r²SCAN+U run on Ba2NiTeO6 (R-3m) finished: mass density = 6.61 g/cc, energy above the convex hull of competing phases = -50 meV per atom
DFT-HSE06 run on U2RbO6 (Ima2) finished: calculated direct band gap = 2.89 eV
DFT-r2SCAN run on L12 TiZn3 (Pm-3m), no spin finished: bulk elastic modulus = 113 GPa
DFT-r2SCAN run on LuCo2PH (Cmcm) finished: magnetic moment = 0.00 μB/atom
DFT-r2SCAN run on PdCdF4 (I4/mcm) finished: cell volume per atom = 13.1 Å³ per atom
DFT-r2SCAN run on ordered Ba0.5Sr0.5CO3 (Pmn21) finished: cell volume per atom = 14.1 Å³ per atom
DFT-r2SCAN run on BiPb2Ba (I4/mmm) finished: magnetic moment = 0.00 μB/atom
the free ion's multiplets run on SmGa2 (P6/mmm) finished: effective magnetic moment of the free f ion at room temperature = 1.6 μ_B
DFT-r2SCAN run on GaTh3N (Pm-3m) finished: ΔEf = -0.79 eV atom⁻¹
r²SCAN+rVV10 run on Zn5Cu3Pt2Gd2 (R3m) finished: mass density = 11.20 g/cc, energy of cohesion = 3.98 eV atom⁻¹, electronic density of states at the Fermi level N(EF) = 0.346 per eV per atom
DFT-HSE06 run on mercuric selenide (I41/acd) finished: calculated direct band gap = 1.82 eV [lab value: HgSe (F-43m): band gap = 0.0 eV (zero-gap material)]
optB86b-vdW run on diphosphorus triselenide (C2) finished: cell volume per atom = 25.0 Å³ per atom
DFT-PBE run on VCoAsO6 (P42nm) finished: shear modulus G = 121 GPa, Young's modulus = 306 GPa
DFT-r2SCAN run on cubic perovskite NbEuO3 finished: shear modulus G = 82 GPa, Young's modulus = 215 GPa
DFT-r2SCAN run on UIr2Si2 (I4/mmm) finished: maximum on-site magnetic moment = 2.30 μ_B, μ_0M_s = 0.00 T, abs(P(EF)) = 0.0 %, energy change from FM to the most stable non-FM ordering = -129 meV per magnetic atom [lab value: UIr2Si2 (P4/nmm): ordered moment = 0.1 μB (for U, neutron diffraction)]
DFT-PBEsol run on Dy2SiTe (R-3m) (remark: 4f levels left out) finished: calculated electronic band gap = 0.00 eV
DFT-r2SCAN run on NiWP (Pnma) finished: ΔEf = -0.31 eV atom⁻¹
DFT-PBE run on Li3CuMn2S4 (P-42m) finished: magnetic moment = 0.00 μB/atom
DFT-PBE run on AuSnF8 (Cm) finished: ΔEf = -1.62 eV atom⁻¹
DFT-HSE06 run on TiScLiO4 (Imma) finished: calculated direct band gap = 4.16 eV
DFT-r2SCAN run on magnesium cobaltite (Imma) finished: ΔEf = -1.74 eV atom⁻¹
DFT-r2SCAN run on Ir4YLaP4 (P4mm) finished: cell volume per atom = 16.5 Å³ per atom
DFT-r2SCAN run on AgAlTe2 (Pna21) finished: ΔEf = -0.43 eV atom⁻¹
r²SCAN+rVV10 run on RuKP (P213) finished: ΔEf = -0.13 eV atom⁻¹